Simulation summary

According to HISS, Sc2Pd3ZnSi4 (P-4m2) (on the lattice of Y2Pd3ZnSi4) has a density of states within about 0.2 eV of the Fermi level of 0.249 states/eV per atom.
According to PBEsol+DMFT, ZrPdSi (Pnma, No. 62) has a calculated band gap of 0.00 eV.
According to PBEsol, Hf2Zr2CN3 (P3m1) (+3% biaxial strain in the (0001) plane, other dimensions held) has a density of states within about 0.2 eV of the Fermi level of 0.259 states/eV per atom, an energy relative to the unstrained cell of 40.40 meV/atom and a mean in-plane stress, positive in tension of 17.46 GPa.
At the MGGAC level, C10H10O4S2 (P-1, No. 2) shows a hole mass (harmonic mean over directions) of 1.767 m_e.
At the HISS+SOC level, SnSeS (P4/mbm) shows a density of states within about 0.4 eV of the Fermi level of 0.033 states/eV per atom.
According to r2SCAN+D3(BJ), C3H12AlN (R3m, No. 160) (remark: doubtful) has an electron effective mass of 1.63 m_e.
According to LAK, YLuH2O2S2 (Pm, No. 6) has a calculated band gap of 3.27 eV.
According to PBEsol, MgNbRh2 (Fm-3m, No. 225) has a formation energy of -0.47 eV/atom.
At the r2SCAN level, Co (Fm-3m) shows an elastic constant C12 of 177.5 GPa, an elastic constant C44 of 168.8 GPa, a largest spin moment on one atom of 1.877 μB, a Poisson's ratio (Hill average) of 0.283, a longitudinal speed of sound in a polycrystal of 6.312 km/s and a transverse speed of sound in a polycrystal of 3.470 km/s. Measurements on it find a C12 of 160 GPa (298 K), a C44 of 92 GPa (298 K) and a Poisson's ratio of 0.337 (β (fcc), 298 K). Measurements on Co (P63/mmc) find a longitudinal speed of sound of 5.88 km/s (293 K) and a transverse speed of sound of 3.1 km/s (293 K). Measurements on Co (cubic close-packed (fcc), nanocrystalline, Fm-3m) find an ordered moment of 1.8 μB (film, 21.6 nm, for Co, 300 K, SQUID magnetometry).
According to PBEsol, FePd3Ni4 (I4/mmm) has a density of 10.38 g/cm³, a mean distance to the nearest neighbour of 2.545 Å, a lattice constant a of 3.697 Å, a lattice constant c of 14.28 Å and a mean distance from the Fe site to its 12 nearest neighbours of 2.557 Å.
At the HSE06+D3(BJ) level, GeHBr3 (P63, No. 173) shows an electron effective mass of 0.82 m_e.
At the r2SCAN level, BaLa2Ir (R-3m, No. 166) (+0.5% biaxial strain in the (0001) plane) (remark: doubtful) shows a mean Fermi velocity of 3.092 10⁵ m/s.